First-principles data

tetragonal MgLi2SiTe4 (I-42m), +2% axial strain in the [100] direction / PBEsol / lowest zone-centre optic mode frequency (negative when imaginary) 42.23 cm-1 / average ε∞ 6.535 / directionally averaged long-wavelength refractive index 2.556
orthorhombic NaBO2 (Cmc21), -3% axial strain in the [010] direction / r2SCAN / lowest zone-centre optic mode frequency (negative when imaginary) 45.86 cm-1
InGa3N4 (Pmm2) / BEEF-vdW / computed min. direct gap 0.747 eV [observed: In0.25Ga0.75N (alloy, wurtzite, P63mc): band gap = 2.71 eV (film, spectroscopic ellipsometry)]
hexagonal MnCuGa (P63/mmc) / r2SCAN / lowest zone-centre optic mode frequency (negative when imaginary) 83.53 cm-1
rhombohedral ordered Cd0.2Zn0.8S0.4Se0.6 (R3m) / r2SCAN+D3(BJ)-ATM / computed band gap Eg 1.8 eV
monoclinic Cd2MnI2Cl4 (C2/m) / MS2 / net magnetization 0.6 Bohr magnetons per atom
monoclinic Sr6Te4SSe (C2/m) / PBEsol / hole effective mass mh* harmonically averaged over directions 0.363 mₑ / isotropic shear modulus μ (Hill approximation) 24.41 GPa / polycrystalline Young's modulus (Hill) 60.61 GPa / frequency of the highest optical mode at Γ in the computed cell 179.0 cm-1 / enthalpy of mixing ΔH_mix from the C2/m end members Sr6S5Se and Sr6Te5Se 22.36 meV per atom / ν (Hill average) 0.241
chalcopyrite AgInS2 / HSE06 / V/N 25 Å³ per atom [observed: volume = 24.16 Å³/atom (diffraction)]
tetragonal TiAu4 (I4/m), +2.4% biaxial strain parallel to (110) / HSE06 / V/N 17 Å³ per atom
tetragonal HfPtPdCu (I-4m2), +2.4% biaxial strain parallel to (001) / r2SCAN / a-axis length 4.082 Å / c-axis lattice parameter 7.518 Å / density 14.41 g/cm³ / average nearest-neighbor distance 2.774 Å / shortest Pt–X distance (X in the first shell) 2.774 Å / first-shell Pt bond distance (max.) 2.886 Å
InGa3AsBi3 (Amm2) / r2SCAN (remark: without LO-TO splitting) / maximum zone-center phonon frequency (no LO-TO splitting) 214 cm-1
AgHg2InS4 (I-42m) / PBEsol / C44 23.49 GPa / ν (Hill average) 0.381 / polycrystalline longitudinal sound velocity 3.616 km s⁻¹ / aggregate shear-wave velocity VS 1.584 km s⁻¹ / Debye temperature (elastic) 183.1 K
cubic Au3Cu (Pm-3m), -3% axial strain in the [111] direction / WC (remark: doubtful) / DOS within ~0.2 eV of EF 0.292 states/eV per atom / mean magnitude of the group velocity on the Fermi surface 8.846 10⁵ m/s / strain energy per atom 4.804 meV per atom
spinel CdIn2O4 / evGW0@PBEsol / computed band gap Eg 2.1 eV
orthorhombic TiAgZnAl (Pmmm) / HSE06 (remark: doubtful: it relaxed to a cell whose proportions differ from the given one's by over 8%) / lowest zone-centre optic mode frequency (negative when imaginary) 89.09 cm-1
hexagonal TiVAlN (P-6m2), with the lattice vectors of TiTaAlN / HSE06 / DOS within ~0.2 eV of EF 0.532 states/eV per atom